Simulation summary

Task: estimate the HSE06+D3 result for HfSeHI (Cm).
Answer: mean atomic volume 20.3 Å³ per atom

Q: What does HSE06 give for Ag2ZnSnS4 (Pc)?
A: The mean atomic volume is 23.4 Å³ per atom.

Q: What does PBEsol give for Ba2RhPd (R3m)?
A: The mean atomic volume is 35.7 Å³ per atom.

Q: What does r2SCAN give for Mg2Pb2SnS5 (R3m) (-2.4% uniaxial strain along [0001])?
A: The mean atomic volume is 22.4 Å³ per atom.

Task: estimate the optB88-vdW result for TiMoSi2C4 (P3m1) (at 16 GPa).
Answer: mean atomic volume 11.0 Å³ per atom

Q: What does LDA give for Al1 N2 Ta2 V1 (P4/nmm)?
A: The mean atomic volume is 11.5 Å³ per atom.

Task: estimate the r2SCAN result for Hf1 N1 Zr3 (Pm-3m).
Answer: mean atomic volume 18.8 Å³ per atom

Task: estimate the mBEEF result for Ba2BeN2 (I4/mmm) (+0.75% uniaxial strain along [100]).
Answer: mean atomic volume 20.6 Å³ per atom

Q: What does PBEsol give for SrSe2 (C2/c)?
A: The mean atomic volume is 28.0 Å³ per atom.

Task: estimate the SevenNet-0 (machine-learned potential) result for LuTaAs2 (P63/mmc).
Answer: mean atomic volume 20.1 Å³ per atom

Q: What does r2SCAN give for InPbO3 (P-31m)?
A: The mean atomic volume is 18.5 Å³ per atom.

Task: estimate the PET-MAD-S 1.6 (machine-learned potential) result for RhCu2Al2 (P3m1).
Answer: mean atomic volume 14.3 Å³ per atom

Q: What does BEEF-vdW give for Al1 N2 Sc1 (R3m) (+1% equibiaxial strain in (0001))?
A: The mean atomic volume is 12.9 Å³ per atom.

Task: estimate the HISS result for Ga1 Ge1 In1 Se3 (Fmm2).
Answer: mean atomic volume 23.0 Å³ per atom

Q: What does HSE06 give for As1 S2 Tl1 (R3m)?
A: The mean atomic volume is 23.3 Å³ per atom.
As measured, As1 S2 Tl1 (P21/c) has a volume of 25.61 Å³/atom (diffraction).

Q: What does BEEF-vdW give for C8 Mo2 Ti3 Zr3 (P3m1)?
A: The mean atomic volume is 14.4 Å³ per atom.

Task: estimate the PBEsol result for As2 Ga6 P3 Sb1 (P3m1).
Answer: mean atomic volume 22.3 Å³ per atom

Q: What does MACE-MPA-0 (machine-learned potential) give for B1 Ga3 P4 (R3m) (under 5 GPa pressure)?
A: The mean atomic volume is 17.6 Å³ per atom.

Q: What does AM05 give for CrB-type vanadium monoboride (+2.4% equibiaxial strain in (100))?
A: The mean atomic volume is 9.2 Å³ per atom.
When unstrained VB (Cmcm) is measured, the volume is 9.43 Å³/atom (diffraction).

Task: estimate the rigid-ion Morse (force field) result for Ca2Sn3O8 (C2/m) (+2% uniaxial strain along [010]).
Answer: mean atomic volume 14.0 Å³ per atom

Q: What does PET-MAD-S 1.6+D3(BJ) (machine-learned potential) give for Cd1 Mg1 S1 Se1 (P3m1)?
A: The mean atomic volume is 25.4 Å³ per atom.

Q: What does r2SCAN give for Al1 Cd1 Sb1 Se1 (R3m)?
A: The mean atomic volume is 29.1 Å³ per atom.

Task: estimate the r2SCAN result for Be1 Cd3 S2 Te2 (Fmm2).
Answer: mean atomic volume 26.6 Å³ per atom

Task: estimate the MACE-MPA-0 (machine-learned potential) result for Au3Si (Pmmm).
Answer: mean atomic volume 17.7 Å³ per atom

Q: What does PET-OMAD-S (machine-learned potential) give for Ge2 S2 Sn1 Te2 (Cm)?
A: The mean atomic volume is 24.9 Å³ per atom.

Task: estimate the HSE06 result for Ti1 Y1 Zr1 (P3m1).
Answer: mean atomic volume 24.0 Å³ per atom

Task: estimate the PET-MAD-S 1.6 (machine-learned potential) result for Cu3 Sn1 (P63/mmc) (+3% equibiaxial strain in (11-20)).
Answer: mean atomic volume 14.5 Å³ per atom
In the lab, unstrained Cu3 Sn1 (Cmcm) shows a volume of 14.28 Å³/atom (293 K, diffraction).

Task: estimate the mBEEF result for Mg3Cu2 (P-3m1).
Answer: mean atomic volume 17.8 Å³ per atom

Q: What does r2SCAN give for Ba2 Br1 H2 I1 (P4mm)?
A: The mean atomic volume is 27.7 Å³ per atom.

Task: estimate the r2SCAN result for C3 Ta3 Ti2 W1 (P3m1).
Answer: mean atomic volume 13.3 Å³ per atom

Q: What does r2SCAN give for Ir2 Ni1 Ta1 (I-4m2)?
A: The mean atomic volume is 14.1 Å³ per atom.

Task: estimate the mBEEF result for Nb3Co (Fm-3m).
Answer: mean atomic volume 15.5 Å³ per atom